DFT results

crystal  symmetry  case  measured  theory  remark  result
Mg₃ZnSe₄  #221  -  -  PBE  -  lattice parameter a 5.474 Å; mass per unit volume 4.597 g/cm3; mean NN distance 2.737 Å
Al4P3As  R3m  -  -  HSE06  -  calculated lowest direct band-gap energy E_dir 3.042 eV
iron diantimonide  #58  -  -  PBEsol  -  net spin moment 0.31 μ_B/atom
PdPt₃Ge₂Si₂  #6  -  -  MACE-MPA-0 (machine-learned potential)  without LO-TO splitting  highest phonon wavenumber at q = 0 (without LO–TO splitting) 339 cm^-1
Na₄LiF₅  #139  +2% equibiaxial strain in (001)  -  PET-MAD-S 1.6 (machine-learned potential)  -  E_strain 3.514 meV/atom; average of the two in-plane principal stresses (tension taken as positive) 2.315 GPa
Cs₂TaNbO₆  #25  -  -  PBE  -  Debye temperature from elastic constants 287.2 K
Ta₂WC₃  #12  -  -  PBEsol  -  volume per atom 10.7 Å³ per atom
CoZrH₃  #63  spin polarisation off  CoZrH3 (Cmcm): a = 3.527, b = 10.463, c = 4.343 Å (powder, 298 K, diffraction, on the paper's own axes), density 6.5 g/cm³  rev-vdW-DF2  -  lattice parameter a 3.522 Å; length of lattice vector b 10.36 Å; lattice parameter c 4.266 Å; mass per unit volume 6.537 g/cm3; mean NN distance 1.741 Å